First-principles data

Compound  Symmetry  Method  Remark  Result  measured
Ca3MnO4  P2/c  r2SCAN+U  -  maximum magnetic moment on an individual atom 4.34 Bohr magnetons; volume magnetization μ_0M 0.00 T; energy of the lowest non-ferromagnetic order relative to the ferromagnetic state -3 meV per magnetic atom  -
Sr2Cu3O5  Immm  r²SCAN  -  maximum magnetic moment on an individual atom 0.52 Bohr magnetons; volume magnetization μ_0M 0.00 T; energy of the lowest non-ferromagnetic order relative to the ferromagnetic state -79 meV per magnetic atom  -
AlB2-type gadolinium diboride  -  r²SCAN  -  maximum magnetic moment on an individual atom 7.10 Bohr magnetons; volume magnetization μ_0M 2.31 T; absolute value of the spin polarization at E_F 37 %; energy of the lowest non-ferromagnetic order relative to the ferromagnetic state 15 meV per magnetic atom  -
lithium cobalt oxide (LiCoO2)  C2  r²SCAN  the magnetic order is undecided  maximum magnetic moment on an individual atom 2.66 Bohr magnetons; volume magnetization μ_0M 0.29 T; energy of the lowest non-ferromagnetic order relative to the ferromagnetic state 2 meV per magnetic atom  -
MnScO3  R3  r2SCAN+U  -  maximum magnetic moment on an individual atom 4.02 Bohr magnetons; volume magnetization μ_0M 0.85 T; energy of the lowest non-ferromagnetic order relative to the ferromagnetic state 21 meV per magnetic atom  MnScO3 (hexagonal, P63cm): ordered moment 4 μB (for Mn, 4.2 K, approximate)
Cr3O7  Immm  r2SCAN+U  the magnetic order is undecided  maximum magnetic moment on an individual atom 1.76 Bohr magnetons; volume magnetization μ_0M 0.43 T; absolute value of the spin polarization at E_F 100 %; energy of the lowest non-ferromagnetic order relative to the ferromagnetic state 0.0 meV per magnetic atom  -
B2EuGa2O7  C2  r²SCAN  the magnetic order is undecided  maximum magnetic moment on an individual atom 6.76 Bohr magnetons; volume magnetization μ_0M 0.48 T; absolute value of the spin polarization at E_F 84 %; energy of the lowest non-ferromagnetic order relative to the ferromagnetic state 0.0 meV per magnetic atom  -
Eu2RhRuSi2  P-4m2  PBE  -  maximum magnetic moment on an individual atom 6.80 Bohr magnetons; volume magnetization μ_0M 1.35 T; absolute value of the spin polarization at E_F 49 %; energy of the lowest non-ferromagnetic order relative to the ferromagnetic state 33 meV per magnetic atom  -
AlSc3  P6_3/mmc  r²SCAN  -  maximum magnetic moment on an individual atom 0.38 Bohr magnetons; volume magnetization μ_0M 0.22 T; absolute value of the spin polarization at E_F 51 %; energy of the lowest non-ferromagnetic order relative to the ferromagnetic state 7 meV per magnetic atom  -
LiNiF4  I41md  r2SCAN+U  -  maximum magnetic moment on an individual atom 0.98 Bohr magnetons; volume magnetization μ_0M 0.19 T; energy of the lowest non-ferromagnetic order relative to the ferromagnetic state 4 meV per magnetic atom  -
GdNb4Ge  Cmcm  r²SCAN  -  maximum magnetic moment on an individual atom 7.27 Bohr magnetons; volume magnetization μ_0M 0.76 T; absolute value of the spin polarization at E_F 3 %; energy of the lowest non-ferromagnetic order relative to the ferromagnetic state 1 meV per magnetic atom  -
As2Fe6P  Amm2  r²SCAN  -  maximum magnetic moment on an individual atom 2.88 Bohr magnetons; volume magnetization μ_0M 0.00 T; absolute value of the spin polarization at E_F 0.0 %; energy of the lowest non-ferromagnetic order relative to the ferromagnetic state -43 meV per magnetic atom  -
3C-IrO3Sr  -  PBE  -  maximum magnetic moment on an individual atom 0.11 Bohr magnetons; volume magnetization μ_0M 0.04 T; absolute value of the spin polarization at E_F 8 %; energy of the lowest non-ferromagnetic order relative to the ferromagnetic state 0.0 meV per magnetic atom  -
AgF12Mn4  Im-3m  PBE  -  maximum magnetic moment on an individual atom 3.56 Bohr magnetons; volume magnetization μ_0M 0.80 T; absolute value of the spin polarization at E_F 100 %; energy of the lowest non-ferromagnetic order relative to the ferromagnetic state 47.4 meV per magnetic atom  -
CaF6FeLi  P1  r²SCAN  -  maximum magnetic moment on an individual atom 3.96 Bohr magnetons; volume magnetization μ_0M 0.00 T; energy of the lowest non-ferromagnetic order relative to the ferromagnetic state -1 meV per magnetic atom  -
FeNiP2V2  Pmc2_1  r²SCAN  -  maximum magnetic moment on an individual atom 1.10 Bohr magnetons; volume magnetization μ_0M 0.00 T; absolute value of the spin polarization at E_F 0.0 %; energy of the lowest non-ferromagnetic order relative to the ferromagnetic state -10 meV per magnetic atom  -
cubic perovskite strontium ferrate(IV)  -  r²SCAN  -  maximum magnetic moment on an individual atom 3.21 Bohr magnetons; volume magnetization μ_0M 0.82 T; absolute value of the spin polarization at E_F 13 %; energy of the lowest non-ferromagnetic order relative to the ferromagnetic state 7 meV per magnetic atom  ordered moment 2.7 μB (perovskite, for Fe, 77 K, helical spin structure), saturation moment per atom 0.7 μB (in a saturating field, 4 K, pulsed-field magnetization along [111])
P2S2U3  I-4  r²SCAN  -  maximum magnetic moment on an individual atom 2.38 Bohr magnetons; volume magnetization μ_0M 0.63 T; absolute value of the spin polarization at E_F 100 %; energy of the lowest non-ferromagnetic order relative to the ferromagnetic state 38 meV per magnetic atom  -
CoLaMnO6Y  P-1  r²SCAN  -  maximum magnetic moment on an individual atom 2.64 Bohr magnetons; volume magnetization μ_0M 0.61 T  -
Cl3TlV  P6_3/mmc  r2SCAN+U  -  maximum magnetic moment on an individual atom 2.44 Bohr magnetons; volume magnetization μ_0M 0.00 T; energy of the lowest non-ferromagnetic order relative to the ferromagnetic state -112.8 meV per magnetic atom  -
manganese carbodiimide (MnCN2)  F222  r²SCAN  -  maximum magnetic moment on an individual atom 3.91 Bohr magnetons; volume magnetization μ_0M 0.00 T; energy of the lowest non-ferromagnetic order relative to the ferromagnetic state -147.8 meV per magnetic atom  -
hexagonal yttrium orthoferrite  P6_3/mmc  r2SCAN+rVV10  -  maximum magnetic moment on an individual atom 3.70 Bohr magnetons; volume magnetization μ_0M 0.00 T; energy of the lowest non-ferromagnetic order relative to the ferromagnetic state -227 meV per magnetic atom  YFeO3 (orthoferrite (perovskite), Pnma): saturation magnetisation 0.0106 T (298 K, weak net moment of canted antiferromagnet)
FeBr2·2H2O  C2/m  r2SCAN+rVV10  -  maximum magnetic moment on an individual atom 3.35 Bohr magnetons; volume magnetization μ_0M 0.00 T; energy of the lowest non-ferromagnetic order relative to the ferromagnetic state -5 meV per magnetic atom  -
Mo2O6TiV  R3  r2SCAN+U+rVV10  -  maximum magnetic moment on an individual atom 2.00 Bohr magnetons; volume magnetization μ_0M 0.00 T; energy of the lowest non-ferromagnetic order relative to the ferromagnetic state -255.6 meV per magnetic atom  -